Co4Sb2O7 in P3m1 by r2SCAN+U → maximum local moment m_max 2.52 μB, saturation magnetic polarisation Js 0.00 T, energy of the lowest non-ferromagnetic order relative to the ferromagnetic state -34.9 meV per magnetic atom
NiCoO₃ in R3, #146 by hybrid DFT (HSE06) → maximum local moment m_max 1.64 μB, saturation magnetic polarisation Js 0.27 T
double perovskite La2FeCrO6 in R-3 by r2SCAN+rVV10 → maximum local moment m_max 3.84 μB, saturation magnetic polarisation Js 0.20 T, energy of the lowest non-ferromagnetic order relative to the ferromagnetic state -65 meV per magnetic atom
Fe₂Co₄ZnAs in P4/mmm, #123 by DFT (r2SCAN) → maximum local moment m_max 3.02 μB, saturation magnetic polarisation Js 1.41 T, absolute DOS spin polarization at EF 54 %, energy of the lowest non-ferromagnetic order relative to the ferromagnetic state 244 meV per magnetic atom
PrFeO3 in Pnma by hybrid DFT (HSE06) (remark: 4f moments left out) → maximum local moment m_max 3.98 μB, saturation magnetic polarisation Js 0.00 T, energy of the lowest non-ferromagnetic order relative to the ferromagnetic state -210 meV per magnetic atom [experiment: saturation magnetisation = 0.0071 T (weak ferromagnetism of canted antiferromagnet)]
TmMn₆Al₆ in Imm2, #44 by DFT (r2SCAN) (remark: 4f moments left out) → maximum local moment m_max 3.09 μB, saturation magnetic polarisation Js 0.00 T, absolute DOS spin polarization at EF 0.0 %, energy of the lowest non-ferromagnetic order relative to the ferromagnetic state -159 meV per magnetic atom
TaMnSb₂ in P3̄m1, #164 by DFT (r2SCAN) → maximum local moment m_max 3.90 μB, saturation magnetic polarisation Js 0.51 T, absolute DOS spin polarization at EF 19 %, energy of the lowest non-ferromagnetic order relative to the ferromagnetic state 55 meV per magnetic atom
Zr₃Mn₂Si₃ in Cmcm, #63 by DFT (r2SCAN) → maximum local moment m_max 3.00 μB, saturation magnetic polarisation Js 0.00 T, absolute DOS spin polarization at EF 0.0 %, energy of the lowest non-ferromagnetic order relative to the ferromagnetic state -33 meV per magnetic atom
Ag₂TcCl₆ in Fm3̄m, #225 by r2SCAN+rVV10 → maximum local moment m_max 1.98 μB, saturation magnetic polarisation Js 0.00 T, energy of the lowest non-ferromagnetic order relative to the ferromagnetic state -35 meV per magnetic atom
Fe₂PtSn in I4/mmm, #139 by DFT (r2SCAN) → maximum local moment m_max 2.98 μB, saturation magnetic polarisation Js 0.00 T, absolute DOS spin polarization at EF 0.0 %, energy of the lowest non-ferromagnetic order relative to the ferromagnetic state -55 meV per magnetic atom
RbEuO2 in R-3m by DFT (r2SCAN) (remark: the magnetic order is undecided) → maximum local moment m_max 6.01 μB, saturation magnetic polarisation Js 0.97 T, energy of the lowest non-ferromagnetic order relative to the ferromagnetic state 0.0 meV per magnetic atom
Sr₂CoIrO₆ in P1̄, #2 by r2SCAN+U → maximum local moment m_max 2.70 μB, saturation magnetic polarisation Js 0.37 T, absolute DOS spin polarization at EF 100 %, energy of the lowest non-ferromagnetic order relative to the ferromagnetic state 14 meV per magnetic atom
K₂AgCuF₆ in P2₁/c, #14 by r2SCAN+rVV10 → maximum local moment m_max 1.02 μB, saturation magnetic polarisation Js 0.00 T, energy of the lowest non-ferromagnetic order relative to the ferromagnetic state -51 meV per magnetic atom
Cs₂NaCeBr₆ double perovskite by r2SCAN+rVV10 (remark: the magnetic order is undecided) → maximum local moment m_max 1.00 μB, saturation magnetic polarisation Js 0.03 T, energy of the lowest non-ferromagnetic order relative to the ferromagnetic state 0.0 meV per magnetic atom
CuMnF5 in P-1 by r2SCAN+U → maximum local moment m_max 3.31 μB, saturation magnetic polarisation Js 0.00 T, energy of the lowest non-ferromagnetic order relative to the ferromagnetic state -25 meV per magnetic atom
Ba₅Mn₆C₂P₆ in Cm, #8 by DFT (r2SCAN) → maximum local moment m_max 3.70 μB, saturation magnetic polarisation Js 0.00 T, absolute DOS spin polarization at EF 0.0 %, energy of the lowest non-ferromagnetic order relative to the ferromagnetic state -461 meV per magnetic atom
YFe₅Pt₄ in Cmmm, #65 by DFT (r2SCAN) → maximum local moment m_max 3.17 μB, saturation magnetic polarisation Js 1.27 T, absolute DOS spin polarization at EF 59 %, energy of the lowest non-ferromagnetic order relative to the ferromagnetic state 73 meV per magnetic atom
calcium ferrite (CaFe₂O₄) by r2SCAN+U → maximum local moment m_max 3.97 μB, saturation magnetic polarisation Js 0.00 T, energy of the lowest non-ferromagnetic order relative to the ferromagnetic state -96 meV per magnetic atom [experiment: ordered moment = 4 μB (for Fe, 4.2 K)]
Fe₃TiO₆ in R3, #146 by DFT (r2SCAN) → maximum local moment m_max 3.71 μB, saturation magnetic polarisation Js 0.46 T, energy of the lowest non-ferromagnetic order relative to the ferromagnetic state -143.8 meV per magnetic atom
RaNd2FeO5 in I4/mcm by DFT (r2SCAN) (remark: 4f moments left out; the magnetic order is undecided) → maximum local moment m_max 3.19 μB, saturation magnetic polarisation Js 0.34 T, energy of the lowest non-ferromagnetic order relative to the ferromagnetic state 0.0 meV per magnetic atom
Fe3O4 in I41/amd by r2SCAN+U → maximum local moment m_max 4.00 μB, saturation magnetic polarisation Js 0.91 T, energy of the lowest non-ferromagnetic order relative to the ferromagnetic state -104 meV per magnetic atom [experiment: Fe3O4 (Fd-3m): ordered moment = 4 μB (powder, for Fe, 298 K, A (tetrahedral) site, room temperature uncertain); Fe3O4 (spinel, Fd-3m): saturation magnetisation = 0.6 T (298 K)]
Cu₂MnS₂ in P3̄m1, #164 by r2SCAN+rVV10 → maximum local moment m_max 4.34 μB, saturation magnetic polarisation Js 0.00 T, energy of the lowest non-ferromagnetic order relative to the ferromagnetic state -11 meV per magnetic atom
UPtAl in P6̄2m, #189 by DFT (r2SCAN) → maximum local moment m_max 2.16 μB, saturation magnetic polarisation Js 0.00 T, absolute DOS spin polarization at EF 0.0 %, energy of the lowest non-ferromagnetic order relative to the ferromagnetic state -5 meV per magnetic atom [experiment: ordered moment = 1.18 μB (for U, 2 K, polarised neutron diffraction in 9.6 T), saturation moment per atom = 0.46 μB (magnetisation along the easy c axis)]
BaMnCuAs2 in Cccm by DFT (r2SCAN) (remark: the magnetic order is undecided) → maximum local moment m_max 3.72 μB, saturation magnetic polarisation Js 0.00 T, absolute DOS spin polarization at EF 0.0 %, energy of the lowest non-ferromagnetic order relative to the ferromagnetic state -1 meV per magnetic atom
CuScMoCl7 in P-1 by r2SCAN+rVV10 → maximum local moment m_max 1.62 μB, saturation magnetic polarisation Js 0.00 T, energy of the lowest non-ferromagnetic order relative to the ferromagnetic state -215 meV per magnetic atom
Mn₂Rh₄PtAlB₂ in P4/mbm, #127 by DFT (r2SCAN) → maximum local moment m_max 4.05 μB, saturation magnetic polarisation Js 0.00 T, absolute DOS spin polarization at EF 0.0 %, energy of the lowest non-ferromagnetic order relative to the ferromagnetic state -54.4 meV per magnetic atom
MgFe₃O₆ in R3, #146 by r2SCAN+U → maximum local moment m_max 3.88 μB, saturation magnetic polarisation Js 0.46 T, absolute DOS spin polarization at EF 100 %, energy of the lowest non-ferromagnetic order relative to the ferromagnetic state -121 meV per magnetic atom
Ni₃O₄ in Cmmm, #65 by r2SCAN+U+rVV10 → maximum local moment m_max 1.66 μB, saturation magnetic polarisation Js 0.00 T, energy of the lowest non-ferromagnetic order relative to the ferromagnetic state -109 meV per magnetic atom
Ag₂UCl₆ in P6̄, #174 by r2SCAN+rVV10 → maximum local moment m_max 1.92 μB, saturation magnetic polarisation Js 0.00 T, energy of the lowest non-ferromagnetic order relative to the ferromagnetic state -5 meV per magnetic atom
Ce₃TiBi₅ in P6₃/mcm, #193 by r2SCAN+rVV10 (remark: the magnetic order is undecided) → maximum local moment m_max 1.01 μB, saturation magnetic polarisation Js 0.14 T, absolute DOS spin polarization at EF 42 %, energy of the lowest non-ferromagnetic order relative to the ferromagnetic state 1 meV per magnetic atom
CrPu2VO6 in P21/c by PBE+U → maximum local moment m_max 4.23 μB, saturation magnetic polarisation Js 0.89 T, absolute DOS spin polarization at EF 100 %, energy of the lowest non-ferromagnetic order relative to the ferromagnetic state -34 meV per magnetic atom
La8Co2Si5 in P1 by DFT (r2SCAN) → maximum local moment m_max 1.16 μB, saturation magnetic polarisation Js 0.00 T, absolute DOS spin polarization at EF 0.0 %, energy of the lowest non-ferromagnetic order relative to the ferromagnetic state -436 meV per magnetic atom